Calculated properties

Formula & Symmetry & Case & Theory & Remark & Result & observed \\
\hline
hexagonal intermetallic Au$_3$Ni$_3$Sn$_2$ & P$\bar{6}$m2, #187 & - & PBEsol & - & formation energy 0.0 eV/atom & - \\
8H-silicon carbide & - & biaxially strained by +3% in the (10$\bar{1}$0) plane & LDA & - & mean electron effective mass 0.39 m_e & unstrained SiC (phase not stated): electron mass = 0.6 m_e \\
ilmenite-type magnesium metastannate & R$\bar{3}$, #148 & - & rigid-ion Morse (force field) & - & bulk modulus 150 GPa & - \\
monoclinic tungsten diphosphide & C2/m, #12 & uniaxially strained by +3% along [010], zero transverse strain & PBEsol & - & mean distance to the nearest neighbour 2.393 Å; shortest distance from P to its first shell of neighbours 2.203 Å; longest distance from P to its first shell of neighbours 2.766 Å & - \\
wurtzite indium(III) nitride & - & biaxially strained by -0.5% in the (11$\bar{2}$0) plane & SevenNet-l3i5+D3(BJ) (machine-learned potential) & - & volume 16 Å³/atom & unstrained InN (P63mc): volume = 15.39 Å³/atom (diffraction) \\
Co4Hf4Ge7 & I4/mmm & +0.5% biaxial strain in the (001) plane & r2SCAN & doubtful: the average over energy may be far from the value at the Fermi level itself, and can even change the other way & density of states within about 0.4 eV of the Fermi level 0.515 states/eV per atom & - \\
hexagonal diamond silicon & - & - & PET-OMAD-S (machine-learned potential) & - & shear modulus (Hill average) 49.81 GPa; Young's modulus (Hill average) 125.1 GPa; energy relative to the diamond structure 2.07 meV/atom; Poisson's ratio (Hill average) 0.256; Vickers hardness (empirical estimate) 7.521 GPa; longitudinal speed of sound in a polycrystal 8.076 km/s & Si (Fd-3m): shear modulus = 64.1 GPa, Young's modulus = 161 GPa (polycrystal, polysilicon), Poisson's ratio = 0.28 (298 K), microindentation hardness = 1150 kgf/mm², longitudinal speed of sound = 8.43 km/s (approximate, anisotropic) \\
tetragonal copper(II) oxide & P4$_2$/mmc, #131 & - & PW91 & - & density of states within about 0.2 eV of the Fermi level 0.557 states/eV per atom; mean Fermi velocity 2.965 10⁵ m/s & - \\
trigonal magnesium germanium nitride & P3m1, #156 & in the MgSiN$_2$ lattice & PBE & - & mean distance to the nearest neighbour 1.842 Å; mean distance from the Ge site to its first shell of neighbours 1.742 Å & - \\
Mn3Co3AsSbP & P-6 & - & PBE & - & density of states at the Fermi level 0.559 states/eV per atom; spin polarisation near the Fermi level -58.96 %; largest spin moment on one atom 2.911 μB & - \\
orthorhombic barium strontium zirconium oxide (BaSrZr$_2$O$_6$) & Pmm2, #25 & - & rigid-ion Morse (force field) & doubtful & elastic constant C44 75.58 GPa; Poisson's ratio (Hill average) 0.263; longitudinal speed of sound in a polycrystal 7.429 km/s; transverse speed of sound in a polycrystal 4.212 km/s; elastic Debye temperature 570.8 K & - \\
tetragonal barium zirconium hafnium oxide (Ba$_3$ZrHf$_2$O$_9$) & P4/mmm, #123 & - & PBE & doubtful & hole mass (harmonic mean over directions) 1.170 m_e & - \\